Calculated properties

ordered LaRh2Ge1.5Si0.5 (P-4m2)
functional: DFT (r2SCAN)
density of states within about 0.4 eV of the Fermi level: 0.573 states/eV per atom

Mg2RhBiO6 (R3), Co dopant on a Rh site (CoRh), 1 of 4 replaced
functional: r2SCAN+rVV10
remark: doubtful: it includes the strain energy of another functional's geometry
substitution energy: -0.38 eV

BaWN3 (C2/m)
functional: hybrid DFT (HSE06)
calculated band gap: 2.12 eV

2H-SiC (P63mc)
functional: hybrid DFT (HSE06)
calculated widest gap near the Fermi level: 3.163 eV
calculated gap between filled and empty levels: 3.163 eV
lab value: band gap = 3.2 eV (2H)

ordered Hf0.5Zr0.5TaSe4, neutral missing Se atom (VSe) (next to 2 Hf and 1 Ta) in a sheet, cell size N_atoms = 36
functional: DFT (r2SCAN)
remark: doubtful
work function: 5.11 eV

RbAuO (I4/mmm)
functional: hybrid DFT (HSE06)
bulk modulus: 28 GPa

ordered CaIn0.5Ga0.5N (P4mm), neutral interstitial H (H_i), cell size N_atoms = 24
functional: r2SCAN+SOC
remark: doubtful
density of states within about 0.4 eV of the Fermi level: 0.090 states/eV per atom

ScHfAg (Pnma)
functional: DFT (PBEsol)
density of states within about 0.4 eV of the Fermi level: 1.009 states/eV per atom

SrGaN (100) (P4/nmm), 7.5 Å thick film
functional: DFT (r2SCAN)
work function: 2.27 eV

PbVO3Cl (001) (Pnma), 7.1 Å thick film
functional: HISS+SOC
ionization potential: 8.57 eV

MoGe5N8 (Pmma), dopants close together
functional: DFT (LDA)
remark: doubtful: the moment doesn't fit the electron count, so bands are partly filled on this k-mesh
net spin moment of the cell: 1.175 μB
largest spin moment on one atom: 0.444 μB

Sr3SiO (Imma)
functional: MACE-MPA-0 (machine-learned potential)
volume: 25.6 Å³/atom
lab value: Sr3SiO (Pnma): volume = 25.54 Å³/atom (diffraction)